First-principles data

optB86b-vdW gives substitutional cadmium on the magnesium site in tetragonal Hg2 Mg1 Se5 Zn2 [I-4m2, tetragonal] (1 of 5 replaced) (remark: doubtful: it includes the strain energy of another functional's geometry) an energy of substitution of 1.45 eV.

DD-RSH-CAM gives substitutional sulfur on the oxygen site (site 3 of 4) in orthorhombic LiHZnCO4 [Pmn2_1, orthorhombic] (1 of 16 replaced) a theoretical widest gap in the density of states around EF of 7.457 eV and a theoretical HOMO-LUMO energy gap ΔEHL of 7.457 eV.

PBEsol gives monoclinic Mg1 Y2 Zn4 [C2/m, monoclinic] a density of states within about 0.4 eV of the Fermi energy of 0.579 states/eV per atom, a VRH shear modulus G of 38.75 GPa, a modulus of elasticity (Hill average) of 98.18 GPa, a VRH Poisson's ratio of 0.267, a polycrystalline P-wave velocity of 4.633 km/s and a shear sound speed (polycrystalline) of 2.612 km/s.

MACE-MPA-0 (machine-learned potential) predicts that Bi substituting for Zn in Hg3ZnS2Se2 [Cmm2] (1 in 4) has an energy of substitution of 1.47 eV.

PET-MAD-S 1.6 (machine-learned potential) gives Sc5Ag4Al [P4/mmm] a ΔHf of -0.32 eV per atom.

r2SCAN gives a (11-20)-oriented trigonal C4 Mo1 Si2 W1 surface [P3m1, trigonal] (4.6 Å thick layer) a mean NN distance of 1.871 angstrom, a slab thickness between the outermost nuclei of 3.312 angstrom and a minimum nearest-neighbour distance of 1.774 angstrom.

optB88-vdW predicts that substitutional chlorine on the selenium site (site 3 of 5) in monoclinic Hf1 Se10 Zr4 [C2/m, monoclinic] (1 of 30 replaced) has a theoretical widest gap in the density of states around EF of 0.418 eV and a theoretical HOMO-LUMO energy gap ΔEHL of 0.000 eV.

PBEsol predicts that a (100)-oriented tetragonal Bi2 O1 Sr4 surface [I4mm, tetragonal] (5.0 Å thick layer) has an ionisation energy of 2.47 eV.

HSE06 predicts that a (110)-oriented tetragonal Fe3 Pd5 surface [P4/mmm, tetragonal] (5.7 Å thick layer) has a net magnetization of 1.48 μB/atom.

DD-RSH-CAM+SOC gives substitutional selenium on the tungsten site in scheelite CaWO4 (x_Se = 10%) a theoretical widest gap in the density of states around EF of 7.613 eV and a theoretical HOMO-LUMO energy gap ΔEHL of 7.613 eV.

HSE06 predicts that CdZn4S2Te3 [Cm] has a minimum nearest-neighbour distance of 2.347 angstrom.

rVV10 gives neutral antisite gallium on the aluminum sublattice (site 1 of 3) in monoclinic Al3 Ga1 In4 N8 [Cm, monoclinic] (32 atoms/cell) a theoretical widest gap in the density of states around EF of 0.725 eV and a theoretical HOMO-LUMO energy gap ΔEHL of 0.725 eV.

PET-OMat-S (machine-learned potential) gives a neutral tellurium interstitial in rhombohedral Ge1 P3 Te4 Y8 [R-3m, rhombohedral] (32-atom host supercell, chemical potentials taken from the elemental phases) a formation energy of 2.82 eV.

As measured, Cd1 S1 (P63mc) has an ionisation energy of 7.26 eV (photoemission). r2SCAN predicts that a (11-20)-oriented rhombohedral Cd1 S1 surface [R3m, rhombohedral] (6.2 Å thick layer) has an ionisation energy of 6.27 eV.

PBEsol gives a (100)-oriented tetragonal Hf1 Pt1 Ru1 Si2 surface [I-4m2, tetragonal] (5.9 Å thick layer) a density of states within about 0.2 eV of the Fermi energy of 0.727 states/eV per atom.

HSE06 gives hexagonal Ba2 Li2 P1 Sb1 [P-6m2, hexagonal] a theoretical lowest direct bandgap of 1.385 eV.

r2SCAN predicts that a (0001)-oriented hexagonal Cr1 Cu3 Pd3 surface [P6_3/m, hexagonal] (6.6 Å thick layer) (remark: not the ground state) has a density of states within about 0.2 eV of the Fermi energy of 0.660 states/eV per atom, a spin polarization around the Fermi energy of 57.82 % and a maximum local spin moment of 3.683 μB.

Experimentally, bulk Se (grey (trigonal), P3121) has a band gap of 1.8 eV. HSEsol predicts that the (100) surface of Se [Cmcm] (12.4 Å film) has a theoretical band gap of 0.00 eV.

r2SCAN predicts that substitutional platinum on the iron site in L12 Fe3Ga (x_Pt = 16.7%) has a density of states within about 0.4 eV of the Fermi energy of 0.519 states/eV per atom, a spin polarization around the Fermi energy of -44.75 %, a net μ_spin per cell of 12.81 μB and a maximum local spin moment of 2.771 μB.

PBEsol predicts that Ca5Mg3C16 [Fmmm] has a volume per atom of 15.3 Å3/atom.

HSE06 predicts that a (100)-oriented tetragonal Hf1 Se1 surface [I4_1md, tetragonal] (7.0 Å thick layer) (remark: doubtful) has a workfunction of 4.29 eV.

r2SCAN gives substitutional germanium on the aluminum site in rhombohedral Al1 As1 In1 Sb1 [R3m, rhombohedral] (1 of 7 replaced) a lattice constant a of 4.361 angstrom, a unit-cell parameter c of 21.25 angstrom, a mean dopant–neighbour distance over the 4 closest atoms of 2.666 angstrom and a lattice volume change on a per-atom basis of 0.929 %.

r2SCAN+rVV10 gives substitutional niobium on the zirconium site in rhombohedral Br6 Tl2 Zr1 [R-3, rhombohedral] (1 of 4 replaced) a lattice constant a of 7.408 angstrom, a unit-cell parameter c of 17.91 angstrom, a mean dopant–neighbour distance over the 6 closest atoms of 2.571 angstrom and a lattice volume change on a per-atom basis of -0.625 %.

r2SCAN predicts that hexagonal Ga1 Ge1 N2 Ti4 [P-6m2, hexagonal] has a ΔHf of -1.32 eV per atom.

HSE06 gives orthorhombic Ba2 N3 P1 [Cmcm, orthorhombic] a theoretical band gap of 2.55 eV.

HISS gives a (100)-oriented tetragonal Al2 Ga2 Mg1 surface [I4/mmm, tetragonal] (4.1 Å thick layer) (remark: doubtful) a density of states within about 0.2 eV of the Fermi energy of 0.274 states/eV per atom.

mBEEF gives neutral hydrogen at an interstitial site in cubic Ag4 Bi1 Sn1 [F-43m, cubic] (24 atoms/cell) a density of states within about 0.4 eV of the Fermi energy of 0.311 states/eV per atom.

r2SCAN gives hexagonal Ca1 Ir1 Sn1 [P-62m, hexagonal] a density of states within about 0.2 eV of the Fermi energy of 0.452 states/eV per atom.

r2SCAN gives a (010)-oriented orthorhombic Ba1 Cu2 Te2 surface [Pnma, orthorhombic] (6.6 Å thick layer) an E_vac − E_CBM of 2.74 eV.

PBEsol+DMFT predicts that tetragonal Pd1 Sc3 Sn2 [P4/mmm, tetragonal] has a maximum long-time d-shell magnetic moment in the paramagnetic phase of 0.021 μB, a maximum short-time (τ = 0) d-shell moment of 0.749 μB and a quasiparticle mass enhancement 1/Z of 1.002.

HSE06 gives a (010)-oriented orthorhombic Lu2 Te3 surface [Fddd, orthorhombic] (11.9 Å thick layer) an ionisation energy of 5.50 eV.

r2SCAN gives a (110)-oriented orthorhombic Hf1 N2 Nb1 surface [Pbcm, orthorhombic] (8.0 Å thick layer) a mean NN distance of 2.139 angstrom, a slab thickness between the outermost nuclei of 7.273 angstrom and a minimum nearest-neighbour distance of 2.000 angstrom.